DFT results

## CuGePTe (R3m)
PET-OMAD-S (machine-learned potential) results
volume: 23 Å3/atom

## NiSiO₃ (R-3), -0.75% uniaxial strain along [0001]
rigid-ion Morse (force field) results
volume: 9 Å3/atom

## Ca2IrCuN2 (Pmmm)
optB88-vdW results
volume: 16 Å3/atom

## GdCuO₂ (R-3m)
DFT (PBEsol) results
volume: 16 Å3/atom

## HfTi2Au (P4/mmm)
DFT (r2SCAN) results
volume: 18 Å3/atom

## CsKCd₂As₂ (P4mm)
DFT (r2SCAN) results
volume: 30 Å3/atom

## V2Co (I4/mcm)
DFT (r2SCAN) results
volume: 12 Å3/atom

## TiCrRu5Ir (Amm2), at 16 GPa
r²SCAN+SOC results
volume: 13 Å3/atom

## cinnabar-type HgTe, +1% biaxial strain in the (11-20) plane
hybrid DFT (HSE06) results
volume: 34 Å3/atom
measured: unstrained HgTe (F-43m): volume = 34.01 Å³/atom (diffraction)

## CaAlAs (I4/mmm)
optB86b-vdW results
volume: 21 Å3/atom

## ordered Mg₀.₂Cd₀.₈O (I-4)
r²SCAN+rVV10 results
volume: 15 Å3/atom

## HfSiSe4 (I41/amd)
hybrid DFT (HSE06) results
volume: 24 Å3/atom

## Ra2CdSeO6 (Fm-3m)
PET-MAD-S 1.6 (machine-learned potential) results
volume: 14 Å3/atom

## BaMgPt₂In (I-4m2)
TM results
volume: 23 Å3/atom

## In₂Ga₃As₄P (Cm)
hybrid DFT (HSE06) results
volume: 24 Å3/atom

## BaSrAs2 (P-6m2)
DFT (LDA) results
volume: 32 Å3/atom

## Sr₂YAgF₈ (I4/mmm)
r²SCAN+D3(BJ)-ATM results
volume: 15 Å3/atom

## ScInAl₂N₄ (P2/m), at 6 GPa
PET-MAD-S 1.6 (machine-learned potential) results
volume: 10 Å3/atom

## Ta3NbVN5 (P3m1)
hybrid DFT (HSE06) results
volume: 10 Å3/atom

## YCuP₂ (I-4m2)
SevenNet-0 (machine-learned potential) results
volume: 18 Å3/atom
measured: YCuP2 (Cmme): volume = 17.13 Å³/atom (diffraction)

## RbNaS (P-6m2)
MS2 results
volume: 30 Å3/atom
measured: RbNaS (P4/nmm): volume = 27.78 Å³/atom (diffraction)

## CdB2SiO6 (R-3)
optB86b-vdW results
volume: 9 Å3/atom

## Nb₂Ru₆B (Fm-3m)
rVV10 results
volume: 14 Å3/atom

## K₄ZnSb₂ (R-3m)
DFT (LDA) results
volume: 38 Å3/atom

## TiSi₂C₃ (I-4m2)
DFT (r2SCAN) results
volume: 11 Å3/atom

## NbTiMo₂ (Imm2)
r²SCAN+SOC results
volume: 16 Å3/atom

## CsK2Al3Bi3H3 (R3)
hybrid DFT (HSE06) results
volume: 28 Å3/atom

## A15 V3Ge (Pm-3n)
TM results
volume: 13 Å3/atom
measured: volume = 13.48 Å³/atom (diffraction)

## PSe2S3F (P1)
rVV10 results
volume: 24 Å3/atom

## Ru₅Ga (Cmmm)
hybrid DFT (HSE06) results
volume: 14 Å3/atom

## Cu₃AsTe₂Se₂ (C2), +1% uniaxial strain along [001]
SevenNet-l3i5 (machine-learned potential) results
volume: 25 Å3/atom

## Sc₂ZnCdSn₂ (Amm2)
optPBE-vdW results
volume: 22 Å3/atom